Within PBEsol+D3(BJ)-ATM+SOC, a thin film exposing the (100) face of WNbO4 (thickness ≈ 10 Å, indexed as {110} in the underlying tetragonal cell) is found to have a DOS near E_F (about ±0.2 eV) of 0.464 states/eV per atom. Within PET-OMat-S (machine-learned potential), cubic ordered GaSb0.25P0.75 [No. 215] is found to have a volume per atom of 23.0 Å³/atom. Within HSE06@PBE, an ultrathin sheet of monoclinic Sn2ZrS6 [No. 12] (2 layers thick) is found to have a calculated E_g of 1.87 eV. Within LDA, the (0 0 1) surface of gamma-CuTi (d_slab = 11.8 Å) (remark: doubtful: it includes the strain energy of another functional's geometry) is found to have a surface energy of 2.84 J/m^2. A neutral S vacancy (site 2 of 5) in WMo3S5Se3 [Cm] (24-atom cell, from the pure elements) was studied in rev-vdW-DF2 (remark: doubtful: it includes the strain energy of another functional's geometry), where its formation enthalpy equals 3.46 eV. Within optB88-vdW, I_{Te} (9-fold site) in trigonal W3TaS6Te2 [No. 156] (site fraction 1/6) (remark: doubtful) is found to have a DOS near E_F (about ±0.4 eV) of 0.182 states/eV per atom. orthorhombic Ge [No. 63] was studied in PBEsol, where its volume per atom equals 23.1 Å³/atom. In experiments on Ge (Fd-3m), the volume is 22.64 Å³/atom (298 K, diffraction). Within PET-OMat-S (machine-learned potential), tetragonal Ni2FeMn [No. 119] (remark: not the ground state) is found to have a formation energy from the elements of -0.01 eV/atom. Within r²SCAN, neutral Sn_{Ge} in monoclinic Sn2GeSiO8 [No. 3] (simulation box of 48 atoms) is found to have a mean radial shift ⟨Δr⟩ of the defect's first neighbours (negative if inward) of 0.117 Å and a maximum host-atom displacement of 0.154 Å. Cd_{Ga} (4-fold site) in monoclinic AlGaO3 [No. 8] (site fraction 1/6) was studied in r²SCAN (remark: doubtful: it includes the strain energy of another functional's geometry), where its ΔE_sub equals 5.20 eV. Within MEAM (force field), the (010) surface of CoNi2Al3 [P21/m] (4.0 Å film) is found to have a surface energy of 1.38 J/m^2. Within r²SCAN, the (1 0 1) surface of L10 ZnPd [No. 123] (d_slab = 17.7 Å) is found to have a work function Φ of 4.69 eV. The (0 1 0) surface of MnP-type PtGe (d_slab = 9.2 Å) was studied in PBE, where its calculated E_g equals 0.00 eV. Experiment gives bulk PtGe (B31, Pnma) a band gap of 0 eV (a metal, no gap). Within MEAM (force field), the (1 0 0) surface of monoclinic Ni2Co [No. 12] (d_slab = 18.0 Å) is found to have a surface energy of 1.70 J/m^2. The (11-20) surface of In2AlPAs2 [P3m1] (8.4 Å film) was studied in PBEsol+D3, where its ionization potential (IP) equals 5.15 eV. An ultrathin sheet of Sn2Ge2H was studied in PBE, where its DOS near E_F (about ±0.2 eV) equals 0.026 states/eV per atom. Within LDA, rhombohedral ordered PbSe0.5Te0.5 [No. 166] is found to have a volume per atom of 29.7 Å³/atom. The (11-20) surface of 2H-SiC [No. 186] (d_slab = 7.7 Å, hydrogen termination) was studied in PBE+D3 (remark: doubtful: it includes the strain energy of another functional's geometry), where its γ (relative to bulk and molecular H2) equals 0.123 J/m^2. Within PBE, cubic PdSb2 [No. 205] is found to have a calculated E_g of 0.00 eV. In the lab, it shows a band gap of 0 eV (a metal, no gap). elpasolite InNaCs2Cl6 was studied in PBEsol, where its calculated E_g equals 3.10 eV. Measurements on InNaCs2Cl6 (Fm-3m) find an optical gap of 4.9 eV (powder, UV-vis absorption). Within PBE+D3, Bi2Te2S [R-3m] (remark: doubtful: the gap is so narrow that the bands may be crossed or inverted) is found to have a calculated E_g^dir of 0.111 eV. In experiments on Bi2Te2S (R-3m), the band gap is 0.22 eV (polycrystal, from the Seebeck coefficient against temperature). The (1 1 1) surface of CaF2-type CoSi2 (d_slab = 9.2 Å) was studied in PBEsol, where its work function Φ equals 5.22 eV. In experiments on CoSi2 (Fm-3m), the work function is 4.4 eV (approximate mid-value of reported values). A sheet of Sb4SeTe5 [C2/m] (1 layer) was studied in PET-OMat-S+D3(BJ) (machine-learned potential), where its formation energy from the elements equals -0.08 eV/atom. Within r²SCAN, the (1 1 0) surface of tetragonal Al2RhIr [No. 123] (d_slab = 10.5 Å) is found to have a surface energy of 2.05 J/m^2. NaSi2 [P4132] was studied in PBEsol, where its formation energy from the elements equals 0.11 eV/atom. Within HSE06@PBE, orthorhombic LiSi2N3 [No. 36] is found to have a calculated widest gap in the density of states around E_F of 6.505 eV and a calculated E_LUMO − E_HOMO of 6.505 eV. When it is measured, the optical gap is 6.4 eV (the energy of exciton creation, at an unstated temperature, by diffuse reflectance). Fe5Co2Pt2Ni [P2/m] was studied in PBEsol (remark: doubtful), where its total magnetic moment per atom equals 1.80 μB/atom. A neutral S interstitial in HfZrS4 [P2/m] (24-atom cell) was studied in PBE0@PBE, where its calculated widest gap in the density of states around E_F equals 2.680 eV and its calculated E_LUMO − E_HOMO equals 2.680 eV. hexagonal MoTiS4 [No. 187] was studied in optB88-vdW, where its DOS near E_F (about ±0.4 eV) equals 0.211 states/eV per atom. Within HSE06, monoclinic Al4Ga2P3Sb3 [No. 6] is found to have a calculated E_g of 1.13 eV. The (1 0 0) surface of tetragonal Ir2LaAs2 [No. 129] (d_slab = 6.5 Å) was studied in PW91 (remark: doubtful), where its DOS near E_F (about ±0.2 eV) equals 0.576 states/eV per atom. rhombohedral HgCd3SeTe3 [No. 160] was studied in PET-MAD-S 1.6 (machine-learned potential), where its volume per atom equals 33.7 Å³/atom.